Calculated properties

Within PBEsol, a sheet of TiZr2S6 (+2.4% uniaxial strain in its plane, at right angles to a shortest lattice vector) is found to have a unit-cell edge length a of 3.540 Å, a b lattice parameter of 18.88 Å, a mean nearest-neighbor separation of 2.482 Å, an out-of-plane distance between the outermost atoms of 2.920 Å, a shortest S–neighbor distance in the first coordination shell of 2.435 Å and a maximum first-shell S–neighbour separation r$_{max}$ of 2.588 Å.
Within PBE, orthorhombic Sn$_3$KP$_3$ (Pnma, orthorhombic) is found to have a unit-cell edge length a of 10.36 Å, a b lattice parameter of 4.006 Å, a lattice parameter c of 19.88 Å, a theoretical density of 3.931 g cm⁻³, a mean nearest-neighbor separation of 2.680 Å and a shortest K–neighbor distance in the first coordination shell of 3.328 Å.
Within PBE, rhombohedral PdFe (R$\bar{3}$m, rhombohedral) is found to have a unit-cell edge length a of 2.722 Å, a lattice parameter c of 13.05 Å, a theoretical density of 9.652 g cm⁻³ and a mean nearest-neighbor separation of 2.684 Å.
rhombohedral Si$_2$CGe (R3m, rhombohedral) (+1.5% biaxial strain in the (0001) plane) was studied in PBE, where its unit-cell edge length a equals 3.611 Å, its lattice parameter c equals 17.67 Å, its theoretical density equals 3.515 g cm⁻³, its mean nearest-neighbor separation equals 2.070 Å, its shortest C–neighbor distance in the first coordination shell equals 1.911 Å and its maximum first-shell C–neighbour separation r$_{max}$ equals 2.177 Å.
Within PBE, orthorhombic HgZn$_2$MgSe$_4$ (Pmm2, orthorhombic) (-0.5% biaxial strain in the (001) plane) is found to have a unit-cell edge length a of 4.160 Å, a b lattice parameter of 8.290 Å, a lattice parameter c of 6.024 Å, a theoretical density of 5.368 g cm⁻³, a mean nearest-neighbor separation of 2.530 Å and a shortest Mg–neighbor distance in the first coordination shell of 2.583 Å.
Within PBE, tetragonal FeCaO$_2$ (P4/mmm, tetragonal) is found to have a unit-cell edge length a of 3.855 Å, a lattice parameter c of 3.221 Å, a theoretical density of 4.438 g cm⁻³ and a mean nearest-neighbor separation of 2.073 Å. Measurements on it find a = 3.891, c = 3.354 Å (diffraction).
Within PBEsol, monoclinic Bi$_2$Sb (C2/m, monoclinic) is found to have a unit-cell edge length a of 8.050 Å, a b lattice parameter of 4.459 Å, a lattice parameter c of 11.02 Å, a theoretical density of 9.068 g cm⁻³, a mean nearest-neighbor separation of 3.001 Å and a lattice parameter β (conventional cell) of 91.85 °. When Bi2Sb (R-3m) is measured, the density is 8.886 g/cm³ (287.15 K, specific gravity of Bi-Sb alloy).
Within rev-vdW-DF2, Al3B5N8 (Pmm2) is found to have a unit-cell edge length a of 5.447 Å, a b lattice parameter of 6.535 Å, a lattice parameter c of 4.824 Å, a theoretical density of 2.389 g cm⁻³, a mean nearest-neighbor separation of 1.515 Å and a shortest B–neighbor distance in the first coordination shell of 1.391 Å.
Within PBE, orthorhombic PbZnY (Imma, orthorhombic) is found to have a unit-cell edge length a of 5.474 Å, a b lattice parameter of 6.469 Å, a lattice parameter c of 8.320 Å, a theoretical density of 8.149 g cm⁻³ and a mean nearest-neighbor separation of 2.996 Å.
Within PBEsol, monoclinic ScMg$_4$RbAs$_4$ (P2/m, monoclinic) (+2% biaxial strain in the (001) plane) is found to have a unit-cell edge length a of 7.198 Å, a b lattice parameter of 4.410 Å, a lattice parameter c of 7.545 Å, a theoretical density of 3.656 g cm⁻³, a mean nearest-neighbor separation of 2.705 Å and a shortest Rb–neighbor distance in the first coordination shell of 3.160 Å.
monoclinic AlIn$_5$P$_2$As$_4$ (Pm, monoclinic) (-0.8% biaxial strain in the (001) plane) was studied in PBE, where its unit-cell edge length a equals 7.338 Å, its b lattice parameter equals 4.222 Å, its lattice parameter c equals 10.49 Å, its theoretical density equals 4.917 g cm⁻³, its mean nearest-neighbor separation equals 2.563 Å and its shortest As–neighbor distance in the first coordination shell equals 2.485 Å.
Within r2SCAN, HfTiSn2S8 (C2/m) is found to have a unit-cell edge length a of 12.48 Å, a b lattice parameter of 7.338 Å, a lattice parameter c of 7.140 Å, a theoretical density of 4.388 g cm⁻³, a mean nearest-neighbor separation of 2.498 Å and a lattice parameter β (conventional cell) of 123.5 °.
Within r2SCAN+D3(BJ), trigonal MoW$_2$NbS$_8$ (P3m1, trigonal) (-1.5% biaxial strain in the (0001) plane) is found to have a unit-cell edge length a of 3.160 Å, a lattice parameter c of 24.69 Å, a theoretical density of 6.323 g cm⁻³, a mean nearest-neighbor separation of 2.409 Å, a shortest W–neighbor distance in the first coordination shell of 2.402 Å and a maximum first-shell W–neighbour separation r$_{max}$ of 2.403 Å.
Within PBEsol, a sheet of W2MoS6 is found to have a unit-cell edge length a of 3.143 Å, a b lattice parameter of 16.33 Å, a mean nearest-neighbor separation of 2.395 Å and an out-of-plane distance between the outermost atoms of 3.135 Å.
tetragonal VAu$_4$O$_4$ (I$\bar{4}$2m, tetragonal) (+3% uniaxial strain along [001]) was studied in PBEsol, where its unit-cell edge length a equals 8.060 Å, its lattice parameter c equals 4.148 Å, its theoretical density equals 11.13 g cm⁻³, its mean nearest-neighbor separation equals 1.958 Å, its shortest O–neighbor distance in the first coordination shell equals 1.733 Å and its maximum first-shell O–neighbour separation r$_{max}$ equals 1.733 Å.
Within PBE, Mn3Ni9Ga4 (P4/mmm) (-1.6% biaxial strain in the (001) plane) is found to have a unit-cell edge length a of 5.285 Å, a lattice parameter c of 6.837 Å, a theoretical density of 8.450 g cm⁻³, a mean nearest-neighbor separation of 2.522 Å, a shortest Ga–neighbor distance in the first coordination shell of 2.521 Å and a maximum first-shell Ga–neighbour separation r$_{max}$ of 2.643 Å.
NiAs-type CrTe was studied in PBE, where its unit-cell edge length a equals 4.117 Å, its lattice parameter c equals 6.262 Å, its theoretical density equals 6.490 g cm⁻³, its mean nearest-neighbor separation equals 2.846 Å, its shortest Cr–neighbor distance in the first coordination shell equals 2.846 Å and its maximum first-shell Cr–neighbour separation r$_{max}$ equals 3.131 Å. Measurements on it find a = 3.998, c = 6.254 Å (NiAs type).
Within PBEsol, orthorhombic Mo$_2$WNi (Cmm2, orthorhombic) (+1.6% uniaxial strain along [100]) is found to have a unit-cell edge length a of 3.270 Å, a b lattice parameter of 4.193 Å, a lattice parameter c of 8.330 Å, a theoretical density of 12.63 g cm⁻³, a mean nearest-neighbor separation of 2.561 Å and a shortest Ni–neighbor distance in the first coordination shell of 2.526 Å.
Within PBE+U, monoclinic ZnAg$_4$V$_3$O$_8$ (C2/m, monoclinic) is found to have a unit-cell edge length a of 10.63 Å, a b lattice parameter of 6.214 Å, a lattice parameter c of 7.162 Å and a lattice parameter β (conventional cell) of 119.1 °.
Within PBE+D3(BJ), rhombohedral BiSb$_3$S$_3$Te$_3$ (R3m, rhombohedral) (-1% uniaxial strain along [100]) is found to have a unit-cell edge length a of 4.088 Å, a lattice parameter c of 57.13 Å, a theoretical density of 6.305 g cm⁻³, a mean nearest-neighbor separation of 2.839 Å, a shortest Bi–neighbor distance in the first coordination shell of 2.740 Å and a maximum first-shell Bi–neighbour separation r$_{max}$ of 2.745 Å.
Within PBE, trigonal HfTi$_2$CN$_2$ (P3m1, trigonal) (+1% biaxial strain in the (0001) plane) is found to have a unit-cell edge length a of 3.147 Å, a lattice parameter c of 7.526 Å, a theoretical density of 8.086 g cm⁻³, a mean nearest-neighbor separation of 2.184 Å, a shortest C–neighbor distance in the first coordination shell of 2.186 Å and a maximum first-shell C–neighbour separation r$_{max}$ of 2.248 Å.
Within PBE, rhombohedral Cd$_2$Zn$_2$SeTe$_3$ (R3m, rhombohedral) (-3.6% biaxial strain in the (0001) plane) is found to have a unit-cell edge length a of 4.291 Å, a lattice parameter c of 44.79 Å, a theoretical density of 5.700 g cm⁻³, a mean nearest-neighbor separation of 2.624 Å, a shortest Cd–neighbor distance in the first coordination shell of 2.664 Å and a maximum first-shell Cd–neighbour separation r$_{max}$ of 2.850 Å.
monoclinic Al$_2$Ga (C2/c, monoclinic) was studied in PBEsol (remark: doubtful: the k-mesh, or the interpolation on it, may be too coarse), where its unit-cell edge length a equals 4.996 Å, its b lattice parameter equals 8.691 Å, its lattice parameter c equals 4.881 Å, its mean nearest-neighbor separation equals 2.823 Å, its lattice parameter β (conventional cell) equals 109.1 ° and its shortest Al–neighbor distance in the first coordination shell equals 2.819 Å.
Within rev-vdW-DF2, monoclinic MoTiTe$_4$ (C2/m, monoclinic) (+1% uniaxial strain along [010]) is found to have a unit-cell edge length a of 27.99 Å, a b lattice parameter of 3.630 Å, a lattice parameter c of 6.316 Å, a theoretical density of 6.945 g cm⁻³, a mean nearest-neighbor separation of 2.749 Å and a shortest Ti–neighbor distance in the first coordination shell of 2.759 Å.